Calculated properties

- HfTi3O8 in C2/m, shear strain of +2.25% between the [100] and [010] directions: PBEsol harmonic average of the effective mass of holes over crystal directions 2.624 m0, strain energy per atom 1.975 meV per atom, tangential stress 2.591 GPa
- In2GaAlP4 in P-4m2, -0.5% (001) biaxial strain: LDA me* 0.11 m0
- Fe7PtPd6 in P4/mmm, +1.5% (001) biaxial strain: PBE N(E) within ~0.4 eV of EF 0.760 states/eV per atom, electron spin polarization in an energy window around EF -61.25 %, largest single-site spin moment (m_max) 2.988 μ_B
- Sc2CoRuO6 in C2/m: r2SCAN N(E) within ~0.2 eV of EF 0.351 states/eV per atom, electron spin polarization in an energy window around EF -25.02 %, largest single-site spin moment (m_max) 2.514 μ_B
- NbP in P63/mmc, started as wurtzite: PBEsol calculated E_gap 0.00 eV; vs measured: NbP (non-centrosymmetric tetragonal, I41md): band gap 0 eV (metallic, no gap)
- WSe2 (tungsten diselenide), 2D sheet: LAK electron affinity (EA) 3.64 eV
- SrV2Al2O7 in P1: r2SCAN largest single-site spin moment (m_max) 1.820 μ_B
- WCoCuAl in Pmm2: MACE-MPA-0 (machine-learned potential) (remark: doubtful: it relaxed to a cell whose proportions differ from the given one's by over 8%) formation enthalpy 0.01 eV per atom
- Bi2SeTe2, sheet, +2% uniaxial strain in its plane, at right angles to a shortest lattice vector: r2SCAN (remark: doubtful) VBM depth below vacuum 6.21 eV
- CuSnO2 in P4mm, -0.5% biaxial strain in the (001) plane: rev-vdW-DF2 ε⊥ (normal to the (001) plane) 0.831 %
- AlSi2O6 in C222, -1% biaxial strain in the (001) plane: PBEsol calculated E_gap 0.00 eV
- GeO2 (germanium dioxide) in I4_1/amd: LDA lowest q = 0 optical phonon frequency ν_opt (minus sign if imaginary) 201.1 cm^-1
- Ta2NbC3 in P-3m1: PET-OMat-S (machine-learned potential) arithmetic mean of the Voigt and Reuss shear moduli 174.1 GPa, Young's modulus E in the Hill approximation 438.5 GPa, elastic modulus C11 523.8 GPa, elastic modulus C12 176.1 GPa, elastic modulus C13 212.8 GPa, elastic modulus C33 487.4 GPa
- MoReP2Cl2 in Cm, under biaxial strain of -4.5% in the (100) plane, other dimensions fixed: LDA N(E) within ~0.2 eV of EF 0.457 states/eV per atom
- Gd2TiN3 in Immm, -2% biaxial strain in the (100) plane: SevenNet-0 (machine-learned potential) V/N 13.0 Å3/atom
- GeS (germanium monosulfide), 2D sheet, in-plane εxx = εyy = +1.2%: PBEsol VBM depth below vacuum 4.76 eV